Simulation summary

At the r2SCAN level, yttrium phosphate [P6_222] shows a volume of 20 Å³/atom. As measured, YPO4 (I41/amd) has a volume of 11.90 Å³/atom (diffraction).